First-principles data

compound & space group & case & method & remark & cell volume per atom [A^3/atom] & measured \\
\hline
MgPbO3 & R3c & - & r2SCAN+rVV10 & - & 12 & - \\
Cd$_{3}$PSb & P3m1 & at 2 GPa & DFT (PBEsol) & - & 23 & - \\
NbN (niobium nitride) & P$\bar{6}$2m & - & MACE-MPA-0 (machine-learned potential) & - & 12 & NbN (Fm-3m): volume = 10.47 Å³/atom (diffraction) \\
GeZrO$_{3}$ & Pm$\bar{3}$m & - & MACE-MPA-0 (machine-learned potential) & - & 14 & - \\
CuNiP (copper nickel phosphide) & P$\bar{6}$2m & - & SevenNet-l3i5 (machine-learned potential) & doubtful: it relaxed to a cell whose proportions differ from the given one's by over 8% & 12 & - \\
ScInO$_{3}$ (scandium indium oxide) & R32 & - & RPBE & - & 13 & - \\
Ga4PAs3 & I-42m & - & DFT (PBE) & - & 23 & - \\
LiBS$_{2}$ & P3m1 & - & rev-vdW-DF2 & - & 15 & - \\
Ga6Se7 & P21/m & at 8 GPa & DFT-LDA & - & 18 & - \\
MgCd$_{2}$ZnO$_{4}$ (magnesium cadmium zinc oxide) & P3m1 & - & SevenNet-l3i5 (machine-learned potential) & - & 15 & - \\
rock-salt LiCl & Fm-3m & at 6 GPa & CHGNet 0.3.0 (machine-learned potential) & - & 15 & LiCl (Fm-3m) at ambient pressure: volume = 17.00 Å³/atom (diffraction) \\
intermetallic Li$_{2}$AuGa & F$\bar{4}$3m & - & DFT (PBEsol) & - & 14 & volume = 14.81 Å³/atom (diffraction) \\
wolframite-type ScTaO$_{4}$ & - & -0.5% uniaxial strain along [100] & PET-OMat-S (machine-learned potential) & - & 12 & - \\
Nb$_{4}$AsP$_{3}$ & Cm & +1.6% biaxial strain in the (100) plane & DFT (PBE) & - & 17 & - \\
CdZnSSe & R3m & +1% biaxial strain in the (0001) plane & DFT (PBEsol) & - & 24 & - \\
hexagonal Rb$_{3}$Bi & - & - & DFT (r2SCAN) & - & 50 & - \\
SnGe$_{3}$ (tin germanide) & R3m & -1.5% uniaxial strain along [11-20] & GFN1-xTB (tight binding) & - & 26 & - \\
GaAlSb2 & R3m & - & CHGNet 0.3.0 (machine-learned potential) & - & 30 & - \\
Cd3MnAs2I2 & P3m1 & spins alternating (10-10) planes & DFT (PBEsol) & - & 32 & - \\
Cd$_{2}$HgS$_{2}$Se & Cm & - & MACE-MPA-0 (machine-learned potential) & - & 28 & - \\
hcp Fe & - & - & MACE-MPA-0 (machine-learned potential) & - & 10 & Fe (Im-3m): volume = 11.70 Å³/atom (8 K, diffraction) \\
Ta$_{2}$Nb$_{2}$VN$_{5}$ (tantalum niobium vanadium nitride) & Imm2 & at 4 GPa & PET-OMAD-S (machine-learned potential) & - & 10 & - \\
intermetallic TaWRu$_{2}$ & Pmmm & at 20 GPa & DFT (PBEsol) & - & 14 & - \\
InGaSb$_{2}$ (indium gallium antimonide) & P3m1 & - & PET-MAD-S 1.6 (machine-learned potential) & - & 32 & - \\